Er₁₁Ir₄Tl₉ intermetallic (Cmmm) | DFT (r2SCAN) | mean atomic volume 23.9 Å³ per atom
La₃B₂N₄ (Immm) | DFT (r2SCAN) | mean atomic volume 14.2 Å³ per atom
Y3CoO6 (R-3) | DFT (r2SCAN) | mean atomic volume 13.0 Å³ per atom
HgGa₄Sb₄Te (R3m) | r²SCAN+rVV10 | mean atomic volume 29.6 Å³ per atom
Y₂SiP (Cmcm) | DFT (r2SCAN) | mean atomic volume 22.5 Å³ per atom
pyrite-type copper disulphide | DFT (r2SCAN) | mean atomic volume 16.1 Å³ per atom [measured: volume = 16.17 Å³/atom (diffraction)]
Pr2BiTe (I41/amd) | r²SCAN+rVV10 | mean atomic volume 33.7 Å³ per atom
SrH₂Cl₄ (Fdd2) | DFT (r2SCAN) | mean atomic volume 22.2 Å³ per atom
lithium hafnium nitride Li₂HfN₂ (P3̄m1) | DFT (r2SCAN) | mean atomic volume 9.9 Å³ per atom
M'-YTaO4 (P2/c) | DFT (r2SCAN) | mean atomic volume 12.3 Å³ per atom [measured: volume = 12.21 Å³/atom (diffraction)]
Nb₃Mo₃AlSn intermetallic (R3) | DFT (r2SCAN) | mean atomic volume 16.9 Å³ per atom
magnesium zinc nitride MgZn₂N₂ (P3̄m1) | DFT (r2SCAN) | mean atomic volume 10.9 Å³ per atom
lead holmium oxide PbHo₂O₂ (Cmcm) | hybrid DFT (HSE06) | mean atomic volume 20.4 Å³ per atom
Ag₃BO₃ (silver(I) orthoborate) (R3̄c) | r²SCAN+rVV10 | mean atomic volume 13.2 Å³ per atom [measured: volume = 13.59 Å³/atom (diffraction)]
strontium copper oxide Sr₂Cu₃O₅ (Cmmm) | r²SCAN+U | mean atomic volume 13.2 Å³ per atom
CdMnAl4Se8 (P-4) | r²SCAN+rVV10 | mean atomic volume 25.1 Å³ per atom
defect chalcopyrite zinc gallium sulfide | r²SCAN+rVV10 | mean atomic volume 20.6 Å³ per atom
Cu₂HgSiTeS₃ (Cm) | r²SCANh | mean atomic volume 21.2 Å³ per atom
Th₅CSb₃ (P6₃/mcm) | DFT (r2SCAN) | mean atomic volume 27.0 Å³ per atom
trirutile zinc antimonate | DFT (r2SCAN) | mean atomic volume 11.4 Å³ per atom [measured: volume = 11.19 Å³/atom (diffraction)]
Sc₃ZrCu₂ intermetallic (P4/mmm) | r²SCAN+rVV10 | mean atomic volume 19.0 Å³ per atom
Zr₄CN (Imma) | DFT (r2SCAN) | mean atomic volume 16.8 Å³ per atom
calcium dysprosium scandium selenide CaDyScSe₄ (Pnma) | DFT (r2SCAN) | mean atomic volume 25.4 Å³ per atom
wallisite (TlPbCuAs₂S₅) | r²SCAN+rVV10 | mean atomic volume 23.0 Å³ per atom
ScGaO3 (Pnma) | DFT (r2SCAN) | mean atomic volume 10.0 Å³ per atom
hafnium tin oxide Hf₃SnO (Cmcm) | DFT (r2SCAN) | mean atomic volume 17.4 Å³ per atom
eta-trimanganese dinitride | DFT (r2SCAN) | mean atomic volume 10.6 Å³ per atom
PtTe (R-3m) | rev-vdW-DF2 | mean atomic volume 23.1 Å³ per atom [measured: volume = 22.65 Å³/atom (diffraction)]
TiNi₃Al₂ intermetallic (P3̄m1) | DFT (r2SCAN) | mean atomic volume 12.3 Å³ per atom
La₄CO₃ (Cmmm) | DFT (r2SCAN) | mean atomic volume 18.1 Å³ per atom
YBi(PO₄)₂ (I4̄m2) | hybrid DFT (HSE06) | mean atomic volume 12.5 Å³ per atom
Sb₂TeS₂ (R3̄m) | HSE06+D3 | mean atomic volume 25.6 Å³ per atom